Formula, Symmetry, System, Method, Remark, Theoretical smallest valence-to-conduction band gap at the same k-point [eV], observed
HfZrGe2O8, C222, -, r2SCAN meta-GGA, -, 3.361, -
wurtzite AlN, -, uniaxially strained by +1.2% along [0001], WC, -, 4.118, "unstrained AlN (hexagonal, P63mc): band gap = 6.28 eV (0 K)"
ordered Hf0.5Ti0.5O2, C2, biaxially strained by -2% in the (001) plane, B3LYP, -, 4.473, -
monoclinic Li2ZrO3, C2/c, -, HSE06@PBE, -, 5.836, "smallest direct gap = 5.5 eV (powder, UV-vis diffuse reflectance)"
hexagonal LiO, P63/mmc, +0.5% uniaxial strain along [11-20], GW (G0W0 from PBE), -, 5.319, "unstrained LiO (P63/mmc): optical gap = 3.0 eV (powder, 295 K, UV/Vis diffuse reflectance)"
CdSnGe2O7, C2, -2% uniaxial strain along [100], HSE06@PBE, -, 3.840, -
SnS2, -, two-dimensional (2D) nanosheet, PBE0@PBE, -, 3.420, -
GaAlBSb3, C2221, -, DFT (PBE), -, 0.509, -
chalcopyrite BeSiAs2, -, -, HSE06@PBE, -, 1.627, -
chalcopyrite MgSiP2, -, -, DFT (PBEsol), -, 1.147, "band gap = 2.03 eV (chalcopyrite, 298 K, pseudodirect, E perpendicular to c, photoconductivity)"
delafossite ScCuO2, R-3m, -, HSE06+D3(BJ)-ATM, -, 3.647, "optical gap = 3.88 eV (3-layer polytype, powder, UV-vis absorption spectra)"
TiO2, P42/mnm, lattice fixed to that of SnO2, HSE06 hybrid DFT, -, 2.911, "unstrained TiO2 (rutile, P42/mnm): smallest direct gap = 3.2 eV"
Sn2GeSiO8, Cmmm, -1% biaxial strain in the (010) plane, LAK, -, 2.758, -
CaBi2SnO6, R-3, biaxially strained by +0.75% in the (0001) plane, HSE06 hybrid DFT, -, 4.064, -
WMoS4, P-6m2, +2.4% uniaxial strain along [11-20], PBE0@PBE, -, 2.649, "unstrained Mo0.5W0.5S2 (alloy, P63/mmc): smallest direct gap = 1.86 eV (300 K, A exciton transition energy, exciton binding not added)"
ordered Cd0.2Zn0.8S, P3m1, -, HSE06@PBE, -, 2.479, "Cd0.2Zn0.8S (alloy, F-43m): band gap = 3.25 eV (film, 190 nm, optical absorption)"
3C-SiC, F-43m, under 10 GPa, GW (G0W0 from PBE), -, 5.666, "SiC (cubic, F-43m) at ambient pressure: smallest direct gap = 6.0 eV (300 K)"
CdZnSSe, P3m1, biaxially strained by +2% in the (0001) plane, GW (G0W0 from PBE), -, 1.867, "Cd0.5Zn0.5S0.5Se0.5 (wurtzite, P63mc): band gap = 2.45 eV (film, 300 K, optical transmission)"
Al2ScInN4, P2/m, uniaxially strained by +2.4% along [001], WC, -, 1.815, -
WZ GaAs, -, -, DFT (PBEsol), -, 0.386, GaAs (F-43m): band gap = 1.5 eV (0 K)
SnSiGeO6, P1, biaxially strained by -1.5% in the (001) plane, HSE06@PBE, -, 5.057, -
AlBNP, P-6m2, +1% biaxial strain in the (0001) plane, PBE+D3(BJ), doubtful: the gap is so narrow that the bands may be crossed or inverted, 0.474, -
c-Si, -, -, RPBE, -, 2.620, smallest direct gap = 3.4 eV (300 K)
SnGeSi4N8, Pm, -, HSE06@PBE, -, 4.184, -